Compound & Space group & Case & expt. & Method & Calculated band gap [eV] \\
\hline
alpha-InCuSe2 & - & +1.6% biaxial strain in the (110) plane & unstrained InCuSe2 (chalcopyrite, I-42d): band gap = 1.04 eV (single crystal, 300 K, spectroscopic ellipsometry) & PBEsol & 0.00 \\
MnBaCs2Br6 & P-3m1 & - & - & HSE06 & 4.32 \\
SrCAs2 & R-3m & - & - & TASK & 1.48 \\
GaAl2In5N8 & Cm & - & - & PBEsol & 0.31 \\
Ni2PtPdGeSi & P4mm & -1.6% uniaxial strain along [110] & - & r2SCAN+rVV10 & 0.00 \\
InTl2ScCl6 & R3 & - & - & HSE06 & 3.68 \\
Bi2SrS6 & P-31m & - & - & PBEsol+D3(BJ) & 0.00 \\
MgPdF6 & R-3 & on the lattice of PdZnF6 & - & HSE06 & 4.07 \\
Al2InP3 & Imm2 & +2.4% biaxial strain in the (001) plane & - & M05 & 3.05 \\
YRbTe2 & P6_3/mmc & - & - & r2SCAN & 1.75 \\
GaTaSCl4 & C2 & - & - & HSE06 & 2.88 \\
Ge3Sn6C & R3m & at 3 GPa & - & HSE06 & 0.00 \\
La2SrSe2F4 & I4/mmm & on the lattice of SrLa2S2F4 & - & GW (G0W0@HSE06) & 2.98 \\
cuprite (Cu2O) & - & +4.5% shear strain between [110] and [001] & unstrained Cu2O (Pn-3m): band gap = 2.2 eV (direct) & DD-r2SCANH & 1.75 \\
TiWCN & I41md & - & - & PBEsol+DMFT & 0.00 \\
ScRbK2I6 & R3 & on the lattice of K2RbYI6 & - & r2SCAN0 & 4.81 \\